DFT results

We ran rMS-RPBEl on tetragonal SnZr2Mg in P4/mmm, tetragonal and found that its volume is 21.8 Å³/atom.
When hexagonal MoO3 in P63, hexagonal (ε_biax = -2.4% in the (10-10) plane) is calculated with r2SCAN meta-GGA, the volume is 11.8 Å³/atom. Measurements on unstrained MoO3 (Pnma) find a volume of 12.69 Å³/atom (diffraction).
When Ge5Si in I-4m2 is calculated with GFN1-xTB (tight binding), the volume is 23.9 Å³/atom.
When cubic ZnCoSb in F-43m, cubic is calculated with MACE-MPA-0 (machine-learned potential), the volume is 17.1 Å³/atom.